Simulation summary

Within HSE06 hybrid DFT, monoclinic Sr2HfPtO6 (C2/m, #12) (pressure: 20 GPa) is found to have a calculated lowest direct bandgap of 3.974 eV and a harmonic mean of the directional hole effective masses of 2.460 m_e. tetragonal TiCoAgAl (I-4m2, #119) was studied in EAM (force field) (remark: doubtful: the cell is unstable against strain in DFT), where its elastic stiffness constant C44 equals 62.95 GPa, its ν_VRH equals 0.340, its aggregate compressional wave velocity VP equals 5.200 km/s, its aggregate shear-wave velocity VS equals 2.562 km/s and its θD^el equals 342.2 K. Experiment gives NaSbS2 (alloy, Fm-3m) a smallest direct gap of 2.0 eV (film, optical absorption). Within DFT-LDA, NaSbS2 (C2/m) (+3% biaxial strain in the (001) plane, other dimensions held) is found to have a calculated lowest direct bandgap of 0.362 eV. Within DFT (PBEsol), tetragonal UNi2B2C (I4/mmm, #139) (+0.75% uniaxial deformation along [110]) is found to have a mean transverse normal strain of -0.184 %. Within r2SCAN meta-GGA, orthorhombic Hf3InP (Cmcm, #63) (+1.6% uniaxial deformation along [010]) is found to have a longest center-to-vertex distance in the Hf coordination polyhedron of 2.509 Å. Within MACE-MPA-0 (machine-learned potential), Ca4Mn3Zn (Pmm2) is found to have a cell volume per atom of 26.0 Å³ per atom. Within DFT (PBEsol), OsSbP (Pmn21) is found to have a θD^el of 418.8 K. LiRuBi2O6 (R3) was studied in TASK (remark: not the ground state), where its max. atomic spin moment ms equals 2.053 μ_B. cubic CsTlRuF6 (F-43m, #216) was studied in SOGGA11, where its magnetic moment per atom equals 0.22 μ_B/atom. Within MACE-MPA-0 (machine-learned potential), monoclinic YS2 (C2/m, #12) (in the LuS2 lattice) is found to have a Voigt–Reuss–Hill shear modulus of 22.82 GPa, an aggregate Young's modulus Y (VRH) of 62.95 GPa, a ν_VRH of 0.379, an aggregate compressional wave velocity VP of 5.498 km/s, an aggregate shear-wave velocity VS of 2.426 km/s and a θD^el of 291.7 K. monoclinic Mg2CdBr6 (C2/m, #12) was studied in TASK, where its me* equals 0.71 m_e. monoclinic Pd2Pt7AuAg (Cm, #8) (+0.5% equibiaxial strain in (010)) was studied in r2SCAN-L, where its density of states within about 0.4 eV of the Fermi energy equals 1.284 states/eV per atom.